First-principles data

intermetallic AuBi3 (P4/mmm, tetragonal); DFT (PBE); atomic volume 31.7 Å³ per atom
cadmium magnesium chloride (CdMgCl4), two-dimensional (2D) nanosheet, under an in-plane biaxial strain of +0.8%; DFT-LDA; calculated direct band gap 3.890 eV
intermetallic Mn2AuIn (P4/mmm, tetragonal); DFT-LDA; magnetic moment 0.00 μB per atom
strontium nickel molybdenum selenide (Sr2NiMoSe6) (Fm-3m, cubic); RPBE; density of electronic states g(E) within roughly 0.2 eV on either side of the Fermi level 0.779 states/eV per atom; spin polarization ratio near the Fermi energy 17.84 %; max. atomic spin moment ms 1.097 Bohr magnetons
intermetallic Co3Ru3Ni2 (Pmm2, orthorhombic); LAK; magnetic moment 1.39 μB per atom
lead zinc telluride (PbZnTe2) (R-3m, rhombohedral); DFT (PBEsol); enthalpy of formation -0.24 eV/atom
WMoSe2Te2 (P3m1); PBE+D3(BJ); unit-cell parameter a 3.381 Å; c-axis length 13.22 Å; ρ_calc 8.790 g cm⁻³; nearest-neighbor distance averaged over all atoms 2.597 Å
intermetallic Ti3Ta3Ru4Cu2 (P-3m1, trigonal), (0001) in-plane biaxial strain of +2.4%, no out-of-plane cell relaxation; r2SCAN meta-GGA; calculated E_gap 0.00 eV
HfWN2 (P-6m2); SevenNet-0 (machine-learned potential); elastic stiffness constant C44 52.29 GPa; VRH Poisson's ratio 0.382; longitudinal wave velocity of the polycrystalline aggregate 4.946 km s⁻¹; transverse sound velocity vt of the polycrystalline aggregate 2.161 km s⁻¹; elastic Debye temperature θD 333.6 K
In2GeSiO7 (Cm, monoclinic), +3% (001) biaxial strain; SCAN; calculated E_gap 2.76 eV
magnesium silicide (Mg2Si) (Fm-3m, cubic); DFT-LDA; calculated direct band gap 1.823 eV; vs measured: smallest direct gap = 2.17 eV (roughly, at 77 K, by reflectivity)
nickel oxide (NiO) (R-3m, rhombohedral); WC; atomic volume 8.8 Å³ per atom; vs measured: NiO (Fm-3m): volume = 9.08 Å³/atom (diffraction)
GeV4C4Sn (P3m1, trigonal); MACE-MPA-0 (machine-learned potential); lowest zone-center optical phonon frequency (negative if imaginary) 51.97 1/cm
cobalt nickel boride (CoNiB) (Ima2, orthorhombic), +1.6% (001) biaxial strain; DFT (PBEsol); unit-cell parameter a 4.224 Å; b-axis lattice constant 4.995 Å; c-axis length 4.850 Å; ρ_calc 8.338 g cm⁻³; nearest-neighbor distance averaged over all atoms 2.104 Å; shortest bond length from Co to its first coordination sphere 2.098 Å
intermetallic Fe2CoGa (P4/mmm, tetragonal); revPBE; magnetic moment 1.53 μB per atom; vs measured: Fe2CoGa (L2_1, Fm-3m): saturation moment per atom = 1.27 μB
zirconium cobalt hydride (ZrCoH3) (Cmcm, orthorhombic); DFT (PBE); density of electronic states g(E) within roughly 0.2 eV on either side of the Fermi level 0.369 states/eV per atom; spin polarization ratio near the Fermi energy 1.47 %; max. atomic spin moment ms 0.658 Bohr magnetons